Simulation summary

## MgCu2-type CaAl2
BLYP results
rigidity modulus μ of the isotropic aggregate: 32.3 GPa
E (polycrystalline average): 79.3 GPa
ν_iso: 0.228
single-crystal elastic constant C11: 93.1 GPa
single-crystal elastic constant C12: 26.2 GPa
single-crystal elastic constant C13: 26.2 GPa
experimental value: Young's modulus 85.5 GPa (nanoindentation), C11 97 GPa

## CsCl-type CsI (Pm-3m)
RPBE results
rigidity modulus μ of the isotropic aggregate: 2.95 GPa
E (polycrystalline average): 7.73 GPa
ν_iso: 0.309
single-crystal elastic constant C11: 17.0 GPa
single-crystal elastic constant C12: 1.6 GPa
single-crystal elastic constant C13: 1.6 GPa
experimental value: shear modulus 7.1 GPa (cubic, 293 K, polycrystalline average calculated from single-crystal elastic data), Young's modulus 18 GPa, Poisson's ratio 0.26 (CsCl type), C11 24.46 GPa (CsCl type, single crystal, 298 K, adiabatic), C12 6.7 GPa (single crystal, 298 K, adiabatic)

## γ'-molybdenum monocarbide (P63/mmc)
rVV10 results
rigidity modulus μ of the isotropic aggregate: 125 GPa
E (polycrystalline average): 331 GPa
ν_iso: 0.325
single-crystal elastic constant C11: 484 GPa
single-crystal elastic constant C12: 148 GPa
single-crystal elastic constant C13: 292 GPa
experimental value: MoC (hexagonal): Poisson's ratio 0.204

## MAX-phase Ti2GaN
SCAN results
rigidity modulus μ of the isotropic aggregate: 120 GPa
E (polycrystalline average): 294 GPa
ν_iso: 0.221
single-crystal elastic constant C11: 331 GPa
single-crystal elastic constant C12: 86.8 GPa
single-crystal elastic constant C13: 110 GPa

## wolframite InTaO4 (P2/c)
PBE results
rigidity modulus μ of the isotropic aggregate: 67.5 GPa
E (polycrystalline average): 179 GPa
ν_iso: 0.322
single-crystal elastic constant C11: 241 GPa
single-crystal elastic constant C12: 135 GPa
single-crystal elastic constant C13: 136 GPa

## chalcopyrite cadmium tin arsenide (I-42d)
BEEF-vdW results
rigidity modulus μ of the isotropic aggregate: 21.8 GPa
E (polycrystalline average): 56.0 GPa
ν_iso: 0.286
single-crystal elastic constant C11: 63.0 GPa
single-crystal elastic constant C12: 34.0 GPa
single-crystal elastic constant C13: 34.5 GPa
experimental value: Young's modulus 75.3 GPa

## cubic strontium chloride
HSEsol results
rigidity modulus μ of the isotropic aggregate: 15.8 GPa
E (polycrystalline average): 41.8 GPa
ν_iso: 0.321
single-crystal elastic constant C11: 75.6 GPa
single-crystal elastic constant C12: 20.8 GPa
single-crystal elastic constant C13: 20.8 GPa
experimental value: shear modulus 14.41 GPa (fluorite, 298 K, Hill average of single-crystal constants, Brillouin scattering elastic constants), Poisson's ratio 0.313 (fluorite, 300 K, Hill average of single-crystal constants, pulse ultrasonic elastic constants), C11 70.2 GPa (195 K, ultrasonic pulse echo), C12 16.4 GPa (195 K, ultrasonic pulse echo)

## Mn3Al2Si3O12 (Ia-3d)
r²SCAN results
rigidity modulus μ of the isotropic aggregate: 93.5 GPa
E (polycrystalline average): 239 GPa
ν_iso: 0.277
single-crystal elastic constant C11: 307 GPa
single-crystal elastic constant C12: 114 GPa
single-crystal elastic constant C13: 114 GPa
experimental value: shear modulus 96.3 GPa (spessartite, garnet, single crystal, 298 K, 95 mol% spessartite), Poisson's ratio 0.274 (garnet, single crystal, 298 K, Hill average of single-crystal constants, resonance), C11 309.5 GPa (spessartite, garnet, single crystal, 298 K, 95 mol% spessartite), C12 114 GPa (295 K, Brillouin scattering)

## gamma′-trinickel aluminide
PBE results
rigidity modulus μ of the isotropic aggregate: 87.8 GPa
E (polycrystalline average): 227 GPa
ν_iso: 0.293
single-crystal elastic constant C11: 246 GPa
single-crystal elastic constant C12: 150 GPa
single-crystal elastic constant C13: 150 GPa
experimental value: shear modulus 77.3 GPa (L1_2), Young's modulus 203.1 GPa (cubic L12, ceramic, 300 K), Poisson's ratio 0.305 (cubic L12, ceramic, 300 K), C11 230 GPa, C12 149 GPa

## CsCl-type cesium bromide
r²SCAN results
rigidity modulus μ of the isotropic aggregate: 9.24 GPa
E (polycrystalline average): 23.1 GPa
ν_iso: 0.251
single-crystal elastic constant C11: 30.5 GPa
single-crystal elastic constant C12: 7.9 GPa
single-crystal elastic constant C13: 7.9 GPa
experimental value: shear modulus 8.6 GPa, Young's modulus 22.2 GPa (polycrystal, 300 K, Hill average computed from single-crystal elastic constants), Poisson's ratio 0.26 (cubic, 293 K, polycrystal average from single-crystal data), C11 34.37 GPa (single crystal, 4.2 K), C12 8.27 GPa (CsCl type, single crystal, 286 K)

## B1 cesium hydride
vdW-DF-cx results
rigidity modulus μ of the isotropic aggregate: 7.52 GPa
E (polycrystalline average): 17.9 GPa
ν_iso: 0.189
single-crystal elastic constant C11: 26.6 GPa
single-crystal elastic constant C12: 1.1 GPa
single-crystal elastic constant C13: 1.1 GPa

## TmZn (Pm-3m)
vdW-DF-cx results
rigidity modulus μ of the isotropic aggregate: 36.5 GPa
E (polycrystalline average): 93.6 GPa
ν_iso: 0.283
single-crystal elastic constant C11: 101 GPa
single-crystal elastic constant C12: 57.1 GPa
single-crystal elastic constant C13: 57.1 GPa
experimental value: shear modulus 38.1 GPa (single crystal, 300 K, Hill average of measured single-crystal elastic constants), Young's modulus 97 GPa (single crystal, 300 K, Hill average of measured single-crystal elastic constants), Poisson's ratio 0.27 (single crystal, 300 K, Hill average of measured single-crystal elastic constants), C11 103.03 GPa (300 K), C12 55.23 GPa (300 K)

## rutile zinc fluoride (P42/mnm)
revPBE results
rigidity modulus μ of the isotropic aggregate: 31.7 GPa
E (polycrystalline average): 84.2 GPa
ν_iso: 0.329
single-crystal elastic constant C11: 95.5 GPa
single-crystal elastic constant C12: 62.1 GPa
single-crystal elastic constant C13: 71.7 GPa
experimental value: shear modulus 39.4 GPa, Poisson's ratio 0.341 (rutile, 298 K, Hill average of single-crystal constants, ultrasonic pulse), C11 125.5 GPa, C12 91.8 GPa, C13 83 GPa

## rock-salt KBr (Fm-3m)
r2SCAN0 results
rigidity modulus μ of the isotropic aggregate: 8.78 GPa
E (polycrystalline average): 22.3 GPa
ν_iso: 0.269
single-crystal elastic constant C11: 38.9 GPa
single-crystal elastic constant C12: 4.7 GPa
single-crystal elastic constant C13: 4.7 GPa
experimental value: shear modulus 7.2 GPa (rocksalt), Young's modulus 27 GPa, Poisson's ratio 0.276 (rock salt, single crystal, 300 K, Hill average of single-crystal constants, ultrasonic pulse), C11 34.6 GPa (adiabatic), C12 5.8 GPa (adiabatic)

## NaCl-type lithium iodide
revPBE+D3 results
rigidity modulus μ of the isotropic aggregate: 19.4 GPa
E (polycrystalline average): 46.5 GPa
ν_iso: 0.200
single-crystal elastic constant C11: 53.7 GPa
single-crystal elastic constant C12: 11.9 GPa
single-crystal elastic constant C13: 11.9 GPa
experimental value: shear modulus 10.89 GPa (NaCl structure, polycrystal, 298 K, Voigt-Reuss-Hill average of single-crystal constants, from single-crystal elastic constants), Young's modulus 27.45 GPa (NaCl structure, polycrystal, 298 K, Voigt-Reuss-Hill average of single-crystal constants, from single-crystal elastic constants), Poisson's ratio 0.262 (NaCl structure, polycrystal, 298 K, Voigt-Reuss-Hill average of single-crystal constants, from single-crystal elastic constants), C11 28.5 GPa (NaCl type, 298 K, adiabatic), C12 14.21 GPa (NaCl structure, single crystal, 298 K, adiabatic, ultrasonic)

## rhodochrosite (manganese carbonate)
r²SCAN results
rigidity modulus μ of the isotropic aggregate: 46.9 GPa
E (polycrystalline average): 123 GPa
ν_iso: 0.314
single-crystal elastic constant C11: 215 GPa
single-crystal elastic constant C12: 92.2 GPa
single-crystal elastic constant C13: 73.8 GPa
experimental value: C11 224 GPa (Brillouin scattering), C12 93 GPa (Brillouin scattering), C13 76 GPa (Brillouin scattering)

## hexagonal close-packed rhenium
PBE+D3 results
rigidity modulus μ of the isotropic aggregate: 185 GPa
E (polycrystalline average): 479 GPa
ν_iso: 0.292
single-crystal elastic constant C11: 648 GPa
single-crystal elastic constant C12: 283 GPa
single-crystal elastic constant C13: 223 GPa
experimental value: shear modulus 181 GPa (hcp), Young's modulus 462 GPa (298 K), Poisson's ratio 0.26 (hexagonal, polycrystal, derived from measured elastic moduli), C11 612.5 GPa (single crystal, 300 K), C12 273 GPa (hexagonal, single crystal, 298 K), C13 195.9 GPa (hexagonal, single crystal, 293 K, ultrasonic)

## pyrite-type PtSb2 (Pa-3)
AM05 results
rigidity modulus μ of the isotropic aggregate: 63.0 GPa
E (polycrystalline average): 161 GPa
ν_iso: 0.277
single-crystal elastic constant C11: 239 GPa
single-crystal elastic constant C12: 61.2 GPa
single-crystal elastic constant C13: 61.2 GPa
experimental value: C11 260 GPa (pyrite, single crystal, 298 K, ultrasonic pulse-echo), C12 68 GPa (pyrite, single crystal, 298 K, ultrasonic pulse-echo)

## perovskite KNiF3 (Pm-3m)
BEEF-vdW results
rigidity modulus μ of the isotropic aggregate: 37.6 GPa
E (polycrystalline average): 95.3 GPa
ν_iso: 0.268
single-crystal elastic constant C11: 124 GPa
single-crystal elastic constant C12: 40.3 GPa
single-crystal elastic constant C13: 40.3 GPa
experimental value: shear modulus 45.6 GPa (perovskite, 298 K, Hill average of measured single-crystal constants, ultrasonic pulse), Poisson's ratio 0.273 (cubic perovskite, 298 K, Hill average of measured single-crystal elastic constants, ultrasonic pulse)

## CaZn2 (Imma)
B3LYP results
rigidity modulus μ of the isotropic aggregate: 21.8 GPa
E (polycrystalline average): 55.2 GPa
ν_iso: 0.266
single-crystal elastic constant C11: 102 GPa
single-crystal elastic constant C12: 8.5 GPa
single-crystal elastic constant C13: 23.2 GPa

## apatite calcium fluoride phosphate
r2SCAN+rVV10 results
rigidity modulus μ of the isotropic aggregate: 46.0 GPa
E (polycrystalline average): 120 GPa
ν_iso: 0.300
single-crystal elastic constant C11: 160 GPa
single-crystal elastic constant C12: 54.5 GPa
single-crystal elastic constant C13: 68.2 GPa
experimental value: shear modulus 46.4 GPa (apatite, powder, natural mineral, isotropic compact, extrapolated from high pressure to full density, ultrasonic wave propagation), Young's modulus 120 GPa (single crystal), Poisson's ratio 0.28 (apatite, powder, natural mineral, isotropic compact, extrapolated from high pressure to full density, ultrasonic wave propagation), C11 139 GPa (apatite), C12 44.5 GPa (fluorapatite, single crystal, 298 K, natural crystal, ultrasonic pulse superposition), C13 56 GPa (fluorapatite, 298 K)

## lanthanum zirconate (La2Zr2O7) (Fd-3m)
vdW-DF-cx results
rigidity modulus μ of the isotropic aggregate: 86.8 GPa
E (polycrystalline average): 222 GPa
ν_iso: 0.279
single-crystal elastic constant C11: 275 GPa
single-crystal elastic constant C12: 114 GPa
single-crystal elastic constant C13: 114 GPa
experimental value: shear modulus 94.2 GPa (pyrochlore, ceramic, 298 K, fully dense value, ultrasonic pulse-echo), Young's modulus 238.8 GPa (pyrochlore, ceramic, 298 K, fully dense value, ultrasonic pulse-echo), Poisson's ratio 0.268 (pyrochlore, 298 K, ultrasonic pulse-echo)

## cubic zirconium nitride
optB86b-vdW results
rigidity modulus μ of the isotropic aggregate: 154 GPa
E (polycrystalline average): 386 GPa
ν_iso: 0.254
single-crystal elastic constant C11: 565 GPa
single-crystal elastic constant C12: 110 GPa
single-crystal elastic constant C13: 110 GPa
experimental value: shear modulus 160 GPa, Young's modulus 510 GPa (fcc), Poisson's ratio 0.25, C11 471 GPa (295 K, neutron scattering), C12 88 GPa (295 K, neutron scattering)

## bixbyite indium(III) oxide
BEEF-vdW results
rigidity modulus μ of the isotropic aggregate: 56.0 GPa
E (polycrystalline average): 148 GPa
ν_iso: 0.321
single-crystal elastic constant C11: 215 GPa
single-crystal elastic constant C12: 99.2 GPa
single-crystal elastic constant C13: 99.2 GPa
experimental value: In2O3 (phase not stated): Young's modulus 160.03 GPa (film, 298 K, crystallised by plasma bombardment at -800 V bias, on glass, 30 nm indentation depth, nanoindentation)

## galenobismutite (PbBi2S4)
HSEsol results
rigidity modulus μ of the isotropic aggregate: 23.5 GPa
E (polycrystalline average): 57.1 GPa
ν_iso: 0.213
single-crystal elastic constant C11: 36.4 GPa
single-crystal elastic constant C12: 27.8 GPa
single-crystal elastic constant C13: 2.2 GPa

## 312 MAX phase Ti3GeC2
LDA results
rigidity modulus μ of the isotropic aggregate: 145 GPa
E (polycrystalline average): 351 GPa
ν_iso: 0.209
single-crystal elastic constant C11: 397 GPa
single-crystal elastic constant C12: 106 GPa
single-crystal elastic constant C13: 111 GPa
experimental value: shear modulus 145 GPa (polycrystal, 298 K, resonant ultrasound spectroscopy), Young's modulus 340 GPa (300 K, ultrasonic pulse echo), Poisson's ratio 0.196 (polycrystal, 298 K, resonant ultrasound spectroscopy)

## Ti2AlC MAX phase (P63/mmc)
r2SCAN+rVV10 results
rigidity modulus μ of the isotropic aggregate: 125 GPa
E (polycrystalline average): 294 GPa
ν_iso: 0.172
single-crystal elastic constant C11: 329 GPa
single-crystal elastic constant C12: 66.9 GPa
single-crystal elastic constant C13: 63.8 GPa
experimental value: shear modulus 116 GPa (ceramic), Young's modulus 277 GPa (MAX phase), Poisson's ratio 0.19

## NaSi3BO8 (P-1)
PBE0 results
rigidity modulus μ of the isotropic aggregate: 49.9 GPa
E (polycrystalline average): 122 GPa
ν_iso: 0.222
single-crystal elastic constant C11: 227 GPa
single-crystal elastic constant C12: 12.0 GPa
single-crystal elastic constant C13: 48.8 GPa

## rock-salt silver bromide
OFR2 results
rigidity modulus μ of the isotropic aggregate: 10.0 GPa
E (polycrystalline average): 28.1 GPa
ν_iso: 0.406
single-crystal elastic constant C11: 74.0 GPa
single-crystal elastic constant C12: 37.6 GPa
single-crystal elastic constant C13: 37.6 GPa
experimental value: shear modulus 8.78 GPa (rock salt, single crystal, 300 K, Hill average of measured single-crystal constants, ultrasonic pulse), Young's modulus 24.7 GPa, Poisson's ratio 0.399, C11 56.3 GPa (rock-salt, single crystal, 300 K), C12 33 GPa (single crystal, 293 K, ultrasonic)

## cubic gallium phosphide
OFR2 results
rigidity modulus μ of the isotropic aggregate: 54.4 GPa
E (polycrystalline average): 136 GPa
ν_iso: 0.248
single-crystal elastic constant C11: 141 GPa
single-crystal elastic constant C12: 64.6 GPa
single-crystal elastic constant C13: 64.6 GPa
experimental value: shear modulus 58 GPa (zincblende, isotropic polycrystal average), Young's modulus 142.9 GPa (zincblende, isotropic polycrystal average), Poisson's ratio 0.305 (298 K), C11 140.5 GPa (298 K), C12 62 GPa

## rhombohedral antimony(III) telluride
PBE+D3 results
rigidity modulus μ of the isotropic aggregate: 25.4 GPa
E (polycrystalline average): 62.7 GPa
ν_iso: 0.233
single-crystal elastic constant C11: 81.5 GPa
single-crystal elastic constant C12: 18.5 GPa
single-crystal elastic constant C13: 26.9 GPa
experimental value: shear modulus 18 GPa (polycrystal, 300 K, resonant ultrasound), Young's modulus 45 GPa (polycrystal, 300 K, resonant ultrasound)

## skutterudite rhodium triarsenide
optB86b-vdW results
rigidity modulus μ of the isotropic aggregate: 75.5 GPa
E (polycrystalline average): 188 GPa
ν_iso: 0.244
single-crystal elastic constant C11: 232 GPa
single-crystal elastic constant C12: 67.3 GPa
single-crystal elastic constant C13: 67.3 GPa